Computed values

NaMgIrH6 in F-43m, neutral hydrogen monovacancy (VH), periodic cell with 36 atoms by DFT-LDA (remark: doubtful: the moment doesn't fit the electron count, so bands are partly filled on this k-mesh) → theoretical widest gap near the Fermi level 1.230 eV, theoretical gap between filled and empty levels 0.000 eV
Ti3AlO in Cmcm, (110) facet, d_slab = 8.7 Å by MS-B86bl → work function 3.30 eV
B11 TiAg in P4/nmm, Hf substituting for Ti, 1 in 16 by r²SCAN → density of states within about 0.4 eV of the Fermi level 0.509 states/eV per atom
CdHg2S3 in Cc, (010) facet, d_slab = 18.6 Å by HISS+SOC → ionization energy 6.45 eV
MgSnO2 in Aem2, neutral oxygen monovacancy (VO) (5-fold site), relative to the pure elements, supercell of 32 atoms by r²SCAN (remark: doubtful: it includes the strain energy of another functional's geometry) → formation energy 5.84 eV
Fe11Ge5 in Pm-3m, neutral iron monovacancy (VFe) (next to 8 Fe), periodic cell with 32 atoms by r²SCAN → mean outward shift of the defect site's first shell of neighbours -0.248 Å, largest shift of a host atom 0.253 Å
thoreaulite (Ta2SnO6), scandium incorporated on the tantalum sublattice (ScTa), 1 out of 8 by r²SCAN → substitution energy 1.06 eV
Hf2TiN in Immm, (100) facet, d_slab = 11.3 Å by r²SCAN → surface energy 2.61 J/m²
BaSrPtZn in R3m, Ca substituting for Sr, 1 in 7 by MS-B86bl (remark: doubtful: it includes the strain energy of another functional's geometry) → substitution energy 0.02 eV
ordered Ta0.5Nb0.5W3 in Imm2 by r²SCAN+SOC (remark: doubtful: it includes the strain energy of another functional's geometry) → formation energy -0.07 eV per atom
CePt3B in Pm-3m by GGA-PBEsol → lattice constant a 4.333 Å, density 15.02 g/cm³, mean distance to the nearest neighbour 2.346 Å, mean distance from Pt to its 2 nearest neighbours 2.167 Å
TaNiGa in P-62m by HISS → density of states within about 0.2 eV of the Fermi level 0.220 states/eV per atom
NaRhSe2 in R-3m, (11-20) facet, d_slab = 9.4 Å by SCAN → ionization energy 4.43 eV
ZrAgZnSn in Pmmm, cadmium incorporated on the tin sublattice (CdSn), 1 out of 8 by GGA-PBEsol → substitution energy 0.80 eV
Pb4SeTe3 in C2/m, neutral Pb vacancy (site 2 of 5), 48-atom cell, from the pure elements by GGA-PBEsol → formation energy 2.07 eV
Y2Pt3Cu in P63/mmc, (10-10) surface, 4.7 Å film by HSE → density of states within about 0.2 eV of the Fermi level 0.532 states/eV per atom
CrIr in P4/mmm, (110) facet, d_slab = 5.6 Å by GGA-PBEsol (remark: doubtful: the cells may be in different spin or electronic states, so their differences needn't come from the stated change) → density of states within about 0.2 eV of the Fermi level 1.276 states/eV per atom
wurtzite-derived Mg2PN3, antimony incorporated on the phosphorus sublattice (SbP), 1 out of 12 by DFT-LDA → theoretical widest gap near the Fermi level 3.119 eV, theoretical gap between filled and empty levels 3.119 eV; vs measured: undoped Mg2PN3 (Cmc21): optical gap = 5.0 eV (at an unstated temperature, by diffuse reflectance spectroscopy)
LaPb in I4_1/amd, (001) facet, d_slab = 16.6 Å by PET-OMat-S (machine-learned potential) → surface energy 0.47 J/m²
HfV6Ga6 in Immm, neutral antisite hafnium on the vanadium sublattice (Hf_V) (site 2 of 2), periodic cell with 26 atoms by MS-B86bl → density of states within about 0.4 eV of the Fermi level 0.806 states/eV per atom
CoNi2Al4 in R-3m by r²SCAN → formation energy -0.61 eV per atom
NiPdGe in P-62m by MACE-MPA-0 (machine-learned potential) → formation energy -0.33 eV per atom
BaSr3Pd4Te4 in C2 by HSE → volume 27.8 Å³ per atom
NbAu4 in I4/mmm, (101) facet, d_slab = 11.4 Å by HSE → theoretical band gap 0.00 eV